SnGeTe2 (space group #123); LDA; formation energy -0.12 eV per atom
BaCaW2O8 (space group I-4); LDA; formation energy -3.03 eV per atom
GaBNAs (space group #187); PBE+D3(BJ) (remark: doubtful); elastic constant C44 7.22 GPa; Poisson's ratio (Hill average) 0.253
PbSb2Se2Te2, freestanding sheet; LDA; mean in-plane Young's modulus of the sheet 75.16 N/m
alpha-cristobalite-like CO2 (space group P41212); HSEsol; calculated smallest direct gap 8.986 eV
cubic barium fluoride (space group #225); r²SCAN; volume 20.0 Å³ per atom; vs measured: volume 19.86 Å³/atom (diffraction)
magnesium germanium nitride (MgGeN2) (space group #160), +0.75% isotropic strain within the (0001) plane; r²SCAN; energy relative to the unstrained cell 1.271 meV/atom; mean in-plane stress, positive in tension 2.524 GPa
Hg2CdMgTe4 (space group #25), ε = +1.5% along [001], all other strain components zero; HSE06@PBE; calculated band gap 0.92 eV
calcium manganate (CaMnO3) (space group #62), spins antiparallel between neighbouring (001) planes; PBE; largest spin moment on one atom 2.581 μB; energy relative to the ferromagnetic start -47.94 meV per Mn atom; vs measured: CaMnO3 (orthorhombic perovskite, Pnma): ordered moment 2.75 μB (for Mn)
NbSeTe, freestanding sheet, biaxial strain ε∥ = -1%; PBE; work function 4.78 eV
SnSb2Se2Te2, freestanding sheet, uniaxial strain of +0.8% parallel to the shortest primitive vector; r²SCAN; mean distance to the nearest neighbour 2.927 Å; height between the outermost atoms 11.09 Å; shortest distance from Sb to its first shell of neighbours 2.974 Å; longest distance from Sb to its first shell of neighbours 3.024 Å; transverse strain in the plane -0.187 %
titanium monosilicide (TiSi) (space group #65); PBEsol; lowest optical phonon at the zone centre (negative if imaginary) 149.2 cm⁻¹
MoReSe4 (space group #187); PBE+D3(BJ); density 8.527 g/cm³; mean distance to the nearest neighbour 2.527 Å; lattice constant a 3.262 Å; lattice constant c 12.64 Å; mean distance from the Re site to its 6 nearest neighbours 2.527 Å
PbSn3O4, freestanding sheet, uniaxial ΔL/L0 = +1.6% along the in-plane direction orthogonal to a shortest lattice vector; PBEsol; energy relative to the unstrained cell 2.038 meV/atom; uniaxial stress, positive in tension 1.119 N/m
AlYN2 (space group #160); PBEsol; volume 14.1 Å³ per atom
Al2GaIn2P5 (space group #8); PBEsol; mean distance from the P site to its 4 nearest neighbours 2.437 Å
MnMg (space group #221); LDA (remark: not the ground state); magnetic moment 1.55 μB per atom
Cs5ClBr4 (space group I4/m); PBEsol; volume 45.3 Å³ per atom
rock-salt tin monophosphide, -4.5% uniaxial strain parallel to [001]; PBEsol (remark: without LO-TO splitting); highest zone-center phonon 256 cm⁻¹
AlBaGe (space group #187); PBEsol+D3(BJ); elastic Debye temperature 312.6 K
calcium phosphide (Ca3P2) (space group #164), +1% uniaxial strain parallel to [11-20]; PBEsol; hole mass (harmonic mean over directions) 0.389 m_e; energy relative to the unstrained cell 0.199 meV/atom; uniaxial stress, positive in tension 0.213 GPa
Ge11Sn (space group #8); SevenNet-0 (machine-learned potential) (remark: without LO-TO splitting); highest zone-center phonon 203 cm⁻¹
Al2MnMoHf2 (space group #38), +1% isotropic strain within the (010) plane; PET-OMat-S (machine-learned potential); energy relative to the unstrained cell 2.487 meV/atom; mean in-plane stress, positive in tension 2.385 GPa
Cd3MgO4 (space group #156); LDA; lattice constant a 3.464 Å; lattice constant c 11.32 Å; density 6.006 g/cm³; mean distance to the nearest neighbour 2.086 Å; shortest distance from Cd to its first shell of neighbours 2.151 Å; longest distance from Cd to its first shell of neighbours 2.181 Å
Al2Ga3N5 (space group #119); PET-MAD-S 1.6 (machine-learned potential); volume 11.0 Å³ per atom
SrHfO3 (space group P4/mbm); LDA (remark: doubtful: it includes the strain energy of another functional's geometry); formation energy -3.80 eV per atom; vs measured: SrHfO3 (monoclinic): formation enthalpy -1827 kJ/mol, or -3.787 eV/atom
MgGeSi2O7 (space group C2), on the lattice of MgSnSi2O7; HSE06@PBE; calculated smallest direct gap 4.405 eV
LiC (space group #71); PBE+D3; calculated band gap 3.26 eV
Mn3Pd (space group P-6m2); PBEsol (remark: doubtful); density 9.737 g/cm³; mean distance to the nearest neighbour 2.440 Å; lattice constant a 2.559 Å; lattice constant c 8.157 Å; mean distance from the Mn site to its 12 nearest neighbours 2.519 Å
Ga3PAs2 (space group #119); PBE; volume 22.7 Å³ per atom
LiFeAsO4 (space group Pnma), on the lattice of LiFePO4; PBEsol; magnetic moment 0.57 μB per atom
InAgSTe (space group #5), I212121 configuration; PBE0@PBE; calculated band gap 1.64 eV